Simulation summary

Task: estimate the r2SCAN result for Sc2HfNiCu2Al3 (space group Cm).
Answer: lattice constant a 6.890 Å, lattice constant b 11.98 Å and lattice constant c 3.505 Å

Task: estimate the r2SCAN result for Pb substituting for Ti in L12 TiPt3 (space group Pm-3m) (1 in 8).
Answer: lattice constant a 3.944 Å, mean distance from the doped site to its 12 nearest neighbours 2.882 Å and change in volume per atom 1.773 %

Q: What does PBEsol give for Ga substituting for Pt in L12-ordered Pt<sub>3</sub>Co (dopant: Ga, 8.33%)?
A: The lattice constant a is 3.824 Å, the mean distance from the doped site to its 12 nearest neighbours is 2.696 Å and the change in volume per atom is -0.571 %.

Q: What does r2SCAN give for Cd substituting for Ag in BiAgLa<sub>2</sub> (space group P4/mmm) (1-in-8 replacement)?
A: The lattice constant a is 5.373 Å, the lattice constant c is 4.208 Å, the mean distance from the doped site to its 14 nearest neighbours is 3.661 Å and the change in volume per atom is 0.443 %.

Q: What does r²SCAN+D3(BJ) give for Cl substituting for S (site 7 of 8) in Sn<sub>3</sub>TiS<sub>8</sub> (space group P3m1) (1-in-24 replacement)?
A: The lattice constant a is 3.613 Å, the lattice constant c is 23.64 Å, the mean distance from the doped site to its 3 nearest neighbours is 2.717 Å and the change in volume per atom is 0.381 %.

Task: estimate the r2SCAN result for Pd substituting for Rh in RhNbZr<sub>2</sub> (space group P4/mmm) (1-in-8 replacement).
Answer: lattice constant a 3.319 Å, lattice constant c 6.886 Å, mean distance from the doped site to its 8 nearest neighbours 2.878 Å and change in volume per atom 0.286 %

Task: estimate the PBEsol result for In substituting for Si (site 4 of 5) in Si<sub>5</sub>CGe<sub>4</sub> (space group Cm) (1-in-20 replacement).
Answer: lattice constant a 19.83 Å, lattice constant b 3.706 Å, lattice constant c 5.359 Å, mean distance from the doped site to its 4 nearest neighbours 2.503 Å and change in volume per atom 1.238 %

Task: estimate the r2SCAN result for Ba3As2Bi (space group P-62m).
Answer: lattice constant a 9.033 Å, lattice constant c 6.725 Å, density 5.387 g/cm³, mean distance to the nearest neighbour 3.068 Å and mean distance from Bi to its nearest neighbour 2.980 Å

Task: estimate the r2SCAN result for In substituting for Sn in NiAs-type PtSn (space group P63/mmc) (1 in 16).
Answer: lattice constant a 4.138 Å, lattice constant c 5.485 Å, mean distance from the doped site to its 6 nearest neighbours 2.783 Å and change in volume per atom 0.012 %

Task: estimate the r2SCAN result for WP<sub>2</sub> (space group Cmc2<sub>1</sub>).
Answer: lattice constant a 3.181 Å, lattice constant b 11.18 Å and lattice constant c 4.990 Å
Experiment gives WP2 (Cmc21) a = 3.165, b = 11.16, c = 4.973 Å (diffraction, on the paper's own axes).

Task: estimate the r2SCAN result for P substituting for Se in CuTeSe (space group P2<sub>1</sub>3) (dopant: P, 25%).
Answer: lattice constant a 6.338 Å, mean distance from the doped site to its 4 nearest neighbours 2.433 Å and change in volume per atom -2.744 %

Q: What does PBEsol give for a slab model of the (100) surface of TaGeSb (with a thickness of about 7 Å, orientation given in the ordered crystal's own axes)?
A: The lattice constant a is 3.716 Å, the lattice constant b is 8.125 Å, the mean distance to the nearest neighbour is 2.701 Å and the height between the outermost atoms is 5.666 Å.

Q: What does r2SCAN give for SrYPt2Ga2 (space group C2/m)?
A: The lattice constant a is 7.629 Å, the lattice constant b is 4.405 Å and the lattice constant c is 7.855 Å.

Task: estimate the r2SCAN result for Zn<sub>2</sub>HgCdSe<sub>4</sub> (space group Pmm2).
Answer: lattice constant a 4.153 Å, lattice constant b 8.299 Å and lattice constant c 5.982 Å

Q: What does r2SCAN give for Al<sub>6</sub>CuAgNi<sub>2</sub> (space group P3m1)?
A: The lattice constant a is 4.124 Å and the lattice constant c is 10.00 Å.

Task: estimate the r2SCAN result for ordered Mg<sub>0.75</sub>Hg<sub>0.25</sub>Se (space group P-43m).
Answer: lattice constant a 6.003 Å